[PBE+D3(BJ)] CaPTe₃ (No. 148): calculated energy gap = 1.4 eV
[hybrid DFT (HSE06)] TiO₂ (No. 180), -4.5% biaxial strain in (112̄0), no Poisson relaxation: calculated energy gap = 5.4 eV [experimental value: TiO2 (TiO2(B)): band gap 3.0 eV (n-type)]
[DFT-PBEsol] ZnSe (P63mc): calculated energy gap = 1.2 eV [experimental value: ZnSe (F-43m): band gap 2.58 eV (298 K)]
[RPBE] TaNbNi₂Al₄ (No. 8): calculated energy gap = 0.0 eV
[DFT (LDA)] Al₃B₅As₈ (No. 6), 1.5 GPa: calculated energy gap = 0.0 eV
[hybrid DFT (HSE06)] ScBCO, sheet, on the lattice of GaBCO: calculated energy gap = 0.8 eV
[DFT-PBE] Sc3Al2N5 (Immm): calculated energy gap = 0.6 eV
[LAK] Sr₂ScNbO₆ (No. 87): calculated energy gap = 3.6 eV
[PW91] Ba₂HfPbO₆ (No. 123): calculated energy gap = 0.4 eV
[GW (G0W0 from PBE)] YAlO₃ (No. 167), ε_[0001] = -3.6%, uniaxial: calculated energy gap = 6.9 eV
[HSE06@PBE] Ba₂YTaO₆ (No. 123), +2% axial strain along [110] at fixed cross-section: calculated energy gap = 4.3 eV [experimental value: unstrained Ba2YTaO6 (Fm-3m): band gap 4.6 eV (powder, diffuse reflectance)]
[DFT-PBE] Li₂BiAsF₁₂ (No. 2): calculated energy gap = 2.8 eV
[GW (G0W0 from PBE)] NaSnP (No. 186), (101̄0) in-plane biaxial strain of +2%: calculated energy gap = 0.9 eV [experimental value: unstrained NaSnP (P63mc): band gap 0.95 eV (powder, diffuse reflectance)]
[MS2] TiNbC2 (R-3m): calculated energy gap = 0.0 eV
[vdW-DF-cx] θ-CuGa₂: calculated energy gap = 0.0 eV
[DFT (r2SCAN)] L10 MnNi (No. 123), 9 GPa: calculated energy gap = 0.0 eV [experimental value: MnNi (L1_0, P4/mmm) at ambient pressure: band gap 0 eV (a metal, no gap)]